DFT results

Within DFT-PBE, Ni3Pd (Fm-3m) is found to have a formation energy of 0.1 eV/atom.
ordered AsGa0.75Al0.25N2 (P-4) was studied in PET-MAD-S 1.6 (machine-learned potential), where its formation energy equals 0.1 eV/atom.
InGa5P3As3 (P3m1) was studied in PET-OMat-S+D3(BJ) (machine-learned potential), where its formation energy equals -0.3 eV/atom.
Sc2YAlN4 (Cm) was studied in DFT-PBE, where its formation energy equals -1.6 eV/atom.
Within DFT-PBE, Ta6GaPb (Pm-3) is found to have a formation energy of 0.1 eV/atom.
Gd2AuGa7 (P4mm) was studied in PBE+U, where its formation energy equals -0.4 eV/atom.
Fe4GaAlB4 (Cmmm) (spins ferromagnetic) was studied in DFT-PBE, where its formation energy equals -0.3 eV/atom.
Hf2Ti2CN3 (Cm) was studied in DFT-r2SCAN, where its formation energy equals -1.8 eV/atom.
Sc2Y2AlN5 (R3m) was studied in rev-vdW-DF2 (remark: doubtful: it includes the strain energy of another functional's geometry), where its formation energy equals -1.8 eV/atom.
Within DFT-PBE, MnZnS2 (Cm) is found to have a formation energy of -0.7 eV/atom.
Within DFT-PBEsol, CaSO4 (Pmn21) is found to have a formation energy of -2.3 eV/atom. Measurements on CaSO4 (Cmcm) find a formation enthalpy of -1434.1 kJ/mol (298 K, insoluble form).
Within PET-OMat-S (machine-learned potential), HgZnSnS4 (I-4) is found to have a formation energy of -0.4 eV/atom.
Ca2TiNbSe6 (P-3m1) was studied in DFT-PBE, where its formation energy equals -1.1 eV/atom.
D019 MoCo3 was studied in PET-OMat-S (machine-learned potential), where its formation energy equals -0.1 eV/atom. In experiments on it, the formation enthalpy is -0.05493 eV/atom (298 K, solid-electrolyte emf data).
Within DFT-PBE, Zr4CN3 (Cmmm) is found to have a formation energy of -1.6 eV/atom.
Within DFT (LDA), K5AgS3 (P-62m) (remark: doubtful: it includes the strain energy of another functional's geometry) is found to have a formation energy of -0.9 eV/atom.
WTa3SeTe7 (Pm) was studied in r2SCAN+rVV10, where its formation energy equals -0.3 eV/atom.
Within DFT-PBEsol, Pb3SnS4 (P4/mmm) is found to have a formation energy of -0.5 eV/atom.
MoTeO6 (Pmn21) was studied in DFT-PBE (remark: doubtful: it includes the strain energy of another functional's geometry), where its formation energy equals -1.0 eV/atom.
Within PET-OMAD-S (machine-learned potential), MgHg2Te3 (P3m1) is found to have a formation energy of -0.4 eV/atom.
Within LAK, NiAsTe (Immm) (remark: doubtful: it includes the strain energy of another functional's geometry) is found to have a formation energy of 0.2 eV/atom.
ErRePt4 (F-43m) was studied in PET-OMat-S (machine-learned potential), where its formation energy equals -0.2 eV/atom.
NdMn4Cu3O12 (Im-3) was studied in PBE+U, where its formation energy equals -1.8 eV/atom.
D023 ZrAl3 (I4/mmm) was studied in DFT-r2SCAN (remark: doubtful: it includes the strain energy of another functional's geometry), where its formation energy equals -0.5 eV/atom. In experiments on ZrAl3 (I4/mmm), the formation enthalpy is -206.4 kJ/mol, or -0.5348 eV/atom (D023 tetragonal (tI16), 298 K, solution calorimetry in liquid Al).
Within DFT-r2SCAN, a 2D sheet of WZrS4 (remark: doubtful: it includes the strain energy of another functional's geometry) is found to have a formation energy of -1.1 eV/atom.
Within DFT (LDA), B19 WIr (Pmma) is found to have a formation energy of -0.3 eV/atom.
NiFe2 (Fm-3m) was studied in r2SCAN+rVV10, where its formation energy equals 0.4 eV/atom.
Within PBE+U, VOF (P21) is found to have a formation energy of -2.9 eV/atom.
Within PET-MAD-S 1.6 (machine-learned potential), TaAlF5 (Immm) (remark: doubtful: it includes the strain energy of another functional's geometry) is found to have a formation energy of -2.7 eV/atom.
A 2D sheet of TaMoTe4 was studied in DFT-PBE, where its formation energy equals -0.3 eV/atom.
ScInO3 (C2/m) was studied in vdW-DF-cx, where its formation energy equals -2.7 eV/atom.
1T-NiTe2 (P-3m1) was studied in PBE+D3(BJ), where its formation energy equals -0.3 eV/atom. Experiment gives NiTe2 (P-3m1) a formation enthalpy of -21 kcal/mol (298 K).